{"compound": "C2 Ta1 Ti1", "space_group": "Pmmn", "method": "rev-vdW-DF2", "density of states within about 0.2 eV of the Fermi level [states/eV per atom]": 0.305}
{"compound": "Ga1 N1", "method": "LDA", "calculated band gap [eV]": 1.96, "observed": "band gap = 3.39 eV (2H, 300 K)"}
{"compound": "ordered PbSe0.5Te0.5", "space_group": "C2/m", "system": "C2/m atomic arrangement", "method": "LAK", "calculated band gap [eV]": 0.96, "observed": "PbSe0.5Te0.5 (alloy, Fm-3m): band gap = 0.3 eV (300 K, optical gap)"}
{"compound": "Ge2 N4 Si1", "space_group": "Cc", "system": "pressurized to 16 GPa", "method": "HSE06@PBE", "calculated smallest direct gap [eV]": 4.951}
{"compound": "Al2 Rh1 Ru1", "space_group": "Pm", "method": "PBE", "energy of formation [eV per atom]": -0.90}
{"compound": "I2 Li4 O1", "system": "two-dimensional (2D) nanosheet, isotropic in-plane strain of +1.5%", "method": "MS2", "ionization potential [eV]": 6.07}
{"compound": "Al1 As3 Ga2", "space_group": "I-4m2", "method": "LDA", "calculated band gap [eV]": 0.87}
{"compound": "Co6 Ta1 W1", "space_group": "P-6m2", "method": "LDA", "density of states within about 0.2 eV of the Fermi level [states/eV per atom]": 0.974}
{"compound": "CoAgCu6", "space_group": "P4/mmm", "method": "SevenNet-0 (machine-learned potential)", "elastic constant C44 [GPa]": 52.13, "Poisson's ratio (Hill average)": 0.374, "longitudinal speed of sound in a polycrystal [km/s]": 4.364, "transverse speed of sound in a polycrystal [km/s]": 1.957, "elastic Debye temperature [K]": 282.8}
{"compound": "Sc2YGaSiO8", "space_group": "Cm", "method": "PBEsol", "energy of formation [eV per atom]": -2.92}
{"compound": "Cd5 Pb1 S6", "space_group": "Cm", "method": "PBE", "energy of formation [eV per atom]": -0.57}
{"compound": "L12 FeNi3", "space_group": "Pm-3m", "method": "MEAM (force field)", "longitudinal speed of sound in a polycrystal [km/s]": 6.017, "transverse speed of sound in a polycrystal [km/s]": 3.322, "elastic Debye temperature [K]": 492.3, "observed": "FeNi3 (phase not stated): Debye temperature = 400 K (calorimetric, approximate value, specific heat)"}